crystal & space group & case & method & calculated band gap [eV] & experiment \\
\hline
Y2Al2SiGe & #38 & (1+1) SL & DFT-LDA & 0.00 & - \\
FeBr2 & - & two-dimensional crystal, 180°-twisted bilayer with Br directly above non-interfacial Br & rev-vdW-DF2 & 0.00 & - \\
TiWO4 & #65 & (1+1) SL & DFT (PBE) & 0.00 & - \\
MoTe2 & - & two-dimensional crystal & GLLB-SC & 1.58 & - \\
TiVMo2N4 & P-6m2 & 1 + 1 superlattice & DFT-LDA & 0.00 & - \\
hexagonal CdTe & - & - & DFT (PBE) & 0.61 & CdTe (P63mc): band gap 1.47 eV (film, UV-Vis absorption) \\
NaLiTa2O6 & #146 & - & PBE0@PBE & 6.01 & - \\
fcc Ag & - & - & WC & 0.00 & band gap 0 eV (a metal, no gap) \\
TiMoSe2S2 & #187 & (2+2) SL & rSCAN & 0.00 & - \\
1T-HfSe2 & #164 & - & PBE+D3(BJ) & 0.24 & band gap 1.13 eV (1T octahedral layered) \\
WS2 & - & two-dimensional crystal & DFT (PBE) & 1.94 & - \\
PbSnSeTe & P4/mmm & - & DFT (PBEsol) & 0.00 & - \\
Hf4CN3 & C2/m & - & r2SCAN meta-GGA & 0.00 & - \\
WTe2 & - & two-dimensional crystal, bilayer, parallel stacking, Te over W & rev-vdW-DF2 & 1.05 & - \\
ordered Si0.5Ge0.5 & #119 & (3+3) SL & DFT-LDA & 0.34 & Si0.5Ge0.5 (alloy, amorphous): optical gap 1.43 eV (film, hydrogenated a-Si,Ge:H, about 50 at.% Ge, magnetron sputtered, Tauc plot) \\
BiSbSe2Te & - & sheet, two layers, parallel, Se over Se & rVV10 & 0.58 & - \\